Computed values

Crystal & Symmetry & System & Functional & Result & experiment \\
\hline
hexagonal B4ScTi & P6/mmm, no. 191 & - & DFT (r2SCAN) & net moment 0.00 μB/atom & - \\
tetragonal Au3Nb & P4/mmm, no. 123 & (103) face & r2SCAN+rVV10 & work function 4.79 eV & - \\
hexagonal Ag2CaZn3 & P6/mmm, no. 191 & (11-21) face & DFT (r2SCAN) & work function 3.75 eV & - \\
rhombohedral sulfur & R-3, no. 148 & - & r2SCAN+rVV10 & energy of formation 0.04 eV/atom & S (monoclinic, P21/c): formation enthalpy 0.29 kJ/mol, or 0.00301 eV/atom (298 K) \\
hexagonal AlFe3Sc2 & P6_3/mmc, no. 194 & - & DFT (r2SCAN) & shear modulus 67 GPa; Young's modulus 166 GPa & - \\
Y4ZrN5 & I4/m & - & phonons alone in r2SCAN, at 300 K & mean free path of electrons at 300 K 10.8 nm; phonon-limited resistivity at 300 K 23.08 μΩ cm & - \\
K2NiF4-type dicalcium silicate & I4/mmm, no. 139 & - & hybrid DFT (HSE06) & calculated band gap 6.13 eV & - \\
monoclinic N4Sc5Zr & C2/m, no. 12 & - & isotropic Eliashberg theory in r2SCAN & superconducting temperature by isotropic Eliashberg theory 0.0 K & - \\
D022 HfAl3 & I4/mmm & - & G0W0 from r2SCAN & lifetime of electrons at 2 eV by G0W0 12.7 fs; inelastic mean free path of electrons at 2 eV by G0W0 7.1 nm; inelastic mean free path of electrons at 5 eV by G0W0 1.4 nm; lifetime of holes at 2 eV by G0W0 7.0 fs; inelastic mean free path of holes at 2 eV by G0W0 4.9 nm & - \\
tetragonal NbW7 & P4/mmm, no. 123 & - & Ziman's formula (on r2SCAN's electron-phonon coupling, with PBEsol's spin-orbit correction) & rise of the phonon-limited resistivity with temperature at 300 K in r2SCAN, with any correction for spin-orbit coupling 0.372 % per K & - \\
orthorhombic GaN2Ti4 & Cmcm, no. 63 & - & DFT (r2SCAN) & phonon-limited resistivity at 300 K 36.0 μΩ cm & - \\
Ac5GeTe4 & I4/m & - & DFT-PBEsol & density 8.00 g/cm³; energy above competing phases 6 meV/atom; states at Fermi level 0.49 per eV per atom & - \\
CaCdO2 & P4/mmm & - & r2SCAN0 & calculated least direct gap 4.02 eV; density 5.83 g/cm³; energy above competing phases 1 meV/atom & Cd0.5Ca0.5O (alloy, Fm-3m): optical gap 2.83 eV \\
CaNiIn3 & Pnma & (103) surface, no spin & DFT (r2SCAN) & work function 3.66 eV & - \\
rhombohedral S3Sb4 & R-3m, no. 166 & - & Meep, on r2SCAN+D4 & wire-grid extinction ratio at 248 nm 24.1 dB; wire-grid transmittance at 248 nm 52 % & - \\
tetragonal MnTa8 & I4/mmm, no. 139 & - & DFT (r2SCAN) & energy of formation 0.03 eV/atom & - \\
orthorhombic BaCuLaTe3 & Cmcm, no. 63 & - & DFT (r2SCAN) & electronic permittivity by r2SCAN 7.62 & - \\
monoclinic In2Te6Zn3 & C2, no. 5 & - & a fit to the RPA's screening (on r2SCAN's bands) & inverse range of the screening 1.14 Å⁻¹ & - \\
tetragonal O4ThTi & I4_1/a, no. 88 & - & TASK & calculated band gap 4.65 eV & - \\
rhombohedral Li2NbO6Ta & R3, no. 146 & - & DFT (r2SCAN) & lattice thermal conductivity in its best direction at 300 K by the Boltzmann equation in r2SCAN 5.87 W/(m K) & - \\
orthorhombic ordered CdTe0.75S0.25 & Pmm2, no. 25 & (001) face & r2SCAN+rVV10 & surface energy 0.49 J/m2 & - \\
Mg7Pt2Au2 & Imm2 & (132) surface & DFT (r2SCAN) & surface energy 1.05 J/m2 & - \\
monoclinic Cd2S3TeZn2 & C2, no. 5 & - & r2SCAN+rVV10 & lattice thermal conductivity in its best direction at 300 K by the Boltzmann equation in r2SCAN 6.94 W/(m K) & - \\
monoclinic Be2PSb3Si2 & C2, no. 5 & - & DFT (r2SCAN) & lattice thermal conductivity in its best direction at 300 K by the Boltzmann equation in r2SCAN 57.04 W/(m K) & - \\